Simulation summary

ReSi (P213) by r2SCAN meta-GGA => mean atomic volume 13.6 Å^3/atom; vs observed: volume = 13.61 Å³/atom (diffraction)
purple plague (AuAl2) (Fm-3m), -0.5% biaxial strain in the (111) plane by PET-OMat-S (machine-learned potential) => mean atomic volume 18.5 Å^3/atom; vs observed: unstrained AuAl2 (Fm-3m): volume = 18.00 Å³/atom (diffraction)